Simulation summary

Formula & Space group & System & Method & Remark & Result & experiment \\
\hline
trigonal Zr6CuTe2 & P31m, trigonal & S at the Te position, 1 in 12 & PET-OMat-S (machine-learned potential) & - & substitution energy -0.54 eV & - \\
rhombohedral Al7P2As3Sb2 & R3m, rhombohedral & neutral As monovacancy (site 3 of 3), 56-atom cell & DSH & doubtful & net spin moment of the cell 0.500 μB; largest spin moment on one atom 0.040 μB & - \\
cubic RuCuAl2(110) slab & Fm-3m, cubic & 10.5 Å film & vdW-DF-C09 & doubtful: it includes the strain energy of another functional's geometry & surface energy 1.91 J/m2 & - \\
tetragonal RuIrO4 & I41md, tetragonal & - & r²SCAN & - & density of states within about 0.4 eV of the Fermi level 0.457 states/eV per atom; shear modulus (Hill average) 107.9 GPa; Young's modulus (Hill average) 288.3 GPa; elastic constant C11 537.1 GPa; elastic constant C12 74.78 GPa; elastic constant C13 207.2 GPa & - \\
hexagonal Y6FeIn2 & P-62m, hexagonal & neutral In monovacancy, 27-atom cell & HISS & - & density of states within about 0.4 eV of the Fermi level 0.557 states/eV per atom; spin polarisation near the Fermi level 20.58 %; net spin moment of the cell 5.341 μB; largest spin moment on one atom 2.577 μB & - \\
orthorhombic BaCuGa2(001) slab & Cmcm, orthorhombic & 10.6 Å film & HSE & - & work function 2.94 eV & - \\
monoclinic MgY2HfO6 & P21/c, monoclinic & F at the O position (site 3 of 3), 1 in 24 & r²SCAN & - & net spin moment of the cell 1 μB; largest spin moment on one atom 0.211 μB & - \\
rhombohedral AuSn2Sb(11-20) slab & R-3m, rhombohedral & 4.2 Å film & HISS & - & theoretical band gap 0.00 eV & - \\
cubic V2MoCr & Fm-3m, cubic & neutral vanadium monovacancy, 32-atom cell, from the pure elements & HSE & doubtful: it includes the strain energy of another functional's geometry & defect formation energy 3.85 eV & - \\
Y3C & Immm & Ca substituting for Y (site 1 of 2), 1 in 27 & GGA-PBEsol & - & density of states within about 0.4 eV of the Fermi level 1.135 states/eV per atom & - \\
triclinic HgGa2Se3Te & P1, triclinic & Li at the Hg position, 1 in 5 & HSE & doubtful: a missing or small moment may come from starting with too little spin, or none & theoretical widest gap near the Fermi level 1.723 eV; theoretical gap between filled and empty levels 0.000 eV & - \\
chalcopyrite silver aluminum diselenide & - & Cd at the Al position, 1 in 10 & HSE & - & theoretical widest gap near the Fermi level 2.079 eV; theoretical gap between filled and empty levels 0.000 eV & undoped AgAlSe2 (I-42d): band gap = 2.5 eV \\
monoclinic Cd8SeS3Te4 & Pm, monoclinic & - & MS1 & - & hole mass (harmonic mean over directions) 0.198 m_e & - \\
rhombohedral Zr3NbS8 & R-3m, rhombohedral & free-standing 2D crystal, 2 layers & r2SCAN+rVV10 & - & mean distance to the nearest neighbour 2.516 Å; height between the outermost atoms 8.972 Å; mean spacing of the layers 6.000 Å & - \\
tetragonal K2MnCl4Br2 & I4/mmm, tetragonal & - & GGA-PBEsol & - & mean electron mass 0.66 m_e & - \\
Mg2GeO4 & I41/amd & Mo substituting for Ge, 1 in 4 & PBEsol+SOC & - & net spin moment of the cell 1.964 μB; largest spin moment on one atom 1.513 μB; largest orbital moment on one atom, in size 0.110 μB & - \\
monoclinic Y5ZrN6 & C2/m, monoclinic & - & r2SCAN+SOC & doubtful: it includes the strain energy of another functional's geometry & energy of formation -1.99 eV/atom & - \\
monoclinic MgZr3Ir2NiAlGa & Pm, monoclinic & - & GGA-PBEsol & - & volume 16.8 Å³/atom & - \\
TaWMo2P4 & P3m1 & - & HSE & - & theoretical band gap 0.00 eV & - \\
tetragonal RbLiSe(100) slab & P4/nmm, tetragonal & 11.4 Å film & HSE & - & theoretical band gap 2.90 eV & - \\
monoclinic La2TaNbO8 & C2, monoclinic & neutral Ta self-interstitial, 24-atom cell & AM05 & - & net spin moment of the cell 1 μB; largest spin moment on one atom 0.267 μB & - \\
Mo5Si3 & C2/c & Hf substituting for Mo (15-fold site), 1 in 20 & SOGGA & - & substitution energy -0.64 eV & - \\
monoclinic TaWMo3S10 & Cm, monoclinic & free-standing 2D crystal, 1 layer & r2SCAN+D3(BJ) & - & energy of formation -1.00 eV/atom & - \\
orthorhombic Mn2Ge & Fmmm, orthorhombic & - & HSE & - & theoretical band gap 0.00 eV & - \\
Cr2Hf2WC5 & R-3m & V substituting for W, 1 in 4 & r2SCAN+rVV10 & - & density of states within about 0.4 eV of the Fermi level 0.327 states/eV per atom; spin polarisation near the Fermi level 36.10 %; net spin moment of the cell 16.59 μB; largest spin moment on one atom 2.203 μB & - \\
trigonal Pt3Pd2Zn4(11-20) slab & P-3m1, trigonal & 8.5 Å film & BLYP & - & theoretical band gap 0.00 eV & - \\
layered antiperovskite Na4OI2(100) slab & - & 4.6 Å film & r²SCAN & - & electron affinity 1.82 eV & - \\
orthorhombic NaLi2Lu3Rh3Sb3 & Imm2, orthorhombic & - & GGA-PBEsol & doubtful: two programs disagree under PBEsol & mean electron mass 1.34 m_e & - \\
wolframite-type nickel(II) molybdate & P2/c, monoclinic & Nb at the Ni position, 1 in 4 & r2SCAN+rVV10 & not the ground state; doubtful: it includes the strain energy of another functional's geometry & substitution energy -3.04 eV & - \\
monoclinic ZrTeSe4 & C2/m, monoclinic & free-standing 2D crystal, 1 layer & rVV10 & doubtful & mean electron mass 0.20 m_e & - \\
orthorhombic ordered Sc0.6Ga0.4N(001) slab & Immm, orthorhombic & 7.7 Å film & HSE & - & mean distance to the nearest neighbour 2.084 Å; distance between the film's outermost nuclei 5.967 Å; shortest distance between two atoms 2.035 Å & - \\
monoclinic YNiAu(001) slab & P21/c, monoclinic & 6.8 Å film & HSE & - & density of states within about 0.2 eV of the Fermi level 0.441 states/eV per atom & - \\